[DFT-PBEsol] (010) CaSn surface (space group Cmcm, #63), slab thickness = 11.5 Å: work function = 2.57 eV
[AM05] (110) Nb surface, slab thickness = 11.7 Å: work function = 4.50 eV [measured: work function = 4.63 eV ((110) face)]
[DFT-PBE] (10-10) AuCu3Sn4 surface (space group P-3m1, #164), slab thickness = 11.0 Å: work function = 4.31 eV
[DFT-r2SCAN] (101) epsilon-TiH2 surface, slab thickness = 10.2 Å: work function = 4.08 eV
[DFT-PBE] (100) TaRuO4 surface (space group Cmmm, #65), slab thickness = 12.8 Å: work function = 4.67 eV
[DFT-PBEsol] (010) Rh2Sn surface (space group Pnma, #62), slab thickness = 6.3 Å: work function = 4.68 eV
[SCAN] (110) face-centered cubic Ti surface, slab thickness = 10.0 Å: work function = 3.36 eV [measured: Ti (P63/mmc): work function = 4.2 eV (photoelectric emission)]
[DFT-PBE] (100) IrCo2Pt surface (space group I-4m2, #119), slab thickness = 7.3 Å: work function = 4.69 eV
[DFT-PBE] GeBi2Te4, bromine substituting for tellurium (next to 6 Bi) in a sheet, with 25% bromine and +3% equibiaxial strain in the sheet plane (remark: doubtful): work function = 3.87 eV
[DFT (LDA)] (001) NiB surface (space group Cmcm, #63), slab thickness = 5.9 Å: work function = 5.38 eV
[DFT-PBE] (100) Al2Cd surface (space group I4/mmm, #139), slab thickness = 9.1 Å: work function = 3.90 eV
[DFT-PBE] Hf2Au, (110) surface slab, around 9 Å in thickness: work function = 3.88 eV
[DFT-PBE] (100) TaNbSe8 surface (space group P422, #89), slab thickness = 6.0 Å: work function = 4.47 eV
[rev-vdW-DF2] (100) NbP surface (space group I4_1md, #109), slab thickness = 6.7 Å: work function = 4.87 eV
[DFT (LDA)] TiPBr (space group Pmmn, #59), nanosheet, 1-layer-thick film: work function = 5.59 eV
[DFT-r2SCAN] (010) WGeSi surface (space group Cmcm, #63), slab thickness = 12.1 Å: work function = 4.39 eV
[DFT (LDA)] epsilon-Cu3Sn (space group Pmmn), (100) surface, 6.4 Å film: work function = 4.76 eV
[DFT (LDA)] NiAl, (110) film, about 14 Å thick, with Ti for the outermost Al: work function = 3.99 eV
[DFT-r2SCAN] (001) Sn surface (space group Cmce, #64), slab thickness = 6.5 Å: work function = 4.29 eV [measured: Sn (I41/amd): work function = 4.39 eV (mean of literature values)]
[PW91] (010) PtNiGe2 surface (space group Pmn2_1, #31), slab thickness = 5.6 Å: work function = 4.55 eV
[DFT-PBE] (101) LaFeSi surface (space group P4/nmm, #129), slab thickness = 10.5 Å (remark: doubtful): work function = 3.86 eV [measured: LaFeSi (P4/nmm): work function = 3.2 eV (powder)]
[WC] (0001) Li3Ag surface (space group P6_3/mmc, #194), slab thickness = 4.6 Å: work function = 3.05 eV
[DFT-r2SCAN] (110) Heusler LiAg2In surface, slab thickness = 9.4 Å: work function = 4.04 eV
[rVV10] (001) NaCl-type HfC surface, slab thickness = 4.6 Å: work function = 3.29 eV [measured: HfC (Fm-3m): work function = 3.47 eV (298 K)]
[DFT (LDA)] (110) CoNiSi4 surface (space group I4_1/amd, #141), slab thickness = 7.6 Å: work function = 5.18 eV
[optB88-vdW] NbSe2, arsenic substituting for selenium in a sheet, doped with 5.56% arsenic (remark: doubtful: the cells may differ in a second way, such as a distortion that only some of them made, so their differences needn't come from the stated change): work function = 5.61 eV
[DFT-PBEsol] (010) MoSi2C3 surface (space group Imm2, #44), slab thickness = 19.2 Å: work function = 5.21 eV
[PW91] (11-20) PdAuAl4 surface (space group R-3m, #166), slab thickness = 4.2 Å: work function = 4.52 eV
[DFT-PBE] (11-20) Ti2InC surface (space group P6_3/mmc, #194), slab thickness = 7.8 Å: work function = 3.02 eV
[DFT-PBE] Ta5NbN6 (space group P-62m), (10-10) surface, 9.0 Å film: work function = 4.72 eV
[DFT-PBEsol] (110) B2 FeCo surface, slab thickness = 7.9 Å: work function = 5.01 eV
[DFT-PBEsol] (110) RuAl2 surface (space group I4/mmm, #139), slab thickness = 4.4 Å: work function = 4.60 eV